formula; symmetry; case; observed; functional; remark; result
XeF2; I4/mmm, No. 139; -; -; r2SCAN+D3(BJ); -; volume 20.9 Å³ per atom
PbMgSe2; P4/mmm, No. 123; -; -; GGA-PBEsol; without LO-TO splitting; top optical phonon 135 cm⁻¹
V2SrO4; Cmcm, No. 63; -; -; PET-OMat-S (machine-learned potential); -; volume 11.9 Å³ per atom
Ga2ScY3Se6; Cm, No. 8; -; -; HSE; -; calculated band gap 0.00 eV
C16H11ClO; P1, No. 1; under uniaxial strain of +1.5% in the [010] direction; -; HISS; doubtful: the cell may not be fully relaxed; mean electron mass 5.22 electron masses
LiTaPt2; P4/mmm; -; -; GGA-PBEsol; -; bulk modulus 149 GPa
CClN; I4mm, No. 107; 1.5 GPa; CClN (Pmmn) at ambient pressure: volume 21.63 Å³/atom (diffraction); rVV10; -; volume 19.7 Å³ per atom
C2CdN2Se2; P2_1/c, No. 14; -; -; r²SCAN; doubtful; mean electron mass 0.98 electron masses
Al6WTi; C2/m, No. 12; under uniaxial strain of +1% in the [100] direction; -; r²SCAN; -; volume 15.2 Å³ per atom
PbRb2Se2O8; R-3m, No. 166; -; -; GW (G₀W₀@HSE06); -; calculated smallest direct gap 6.927 eV
Pt3NiCo4; Cm, No. 8; at the lattice parameters of Co4PdPt3; -; PBEsol+DMFT; -; "largest lasting moment of a d shell in the paramagnet 1.409 μB; largest instantaneous moment of a d shell 1.836 μB; mass enhancement of the quasiparticles 2.918"
SiGe4C3; I-42m, No. 121; (100)-plane biaxial strain: +4.5%; -; rSCAN; -; "energy relative to the unstrained cell 46.47 meV/atom; mean in-plane stress, positive in tension 11.31 GPa"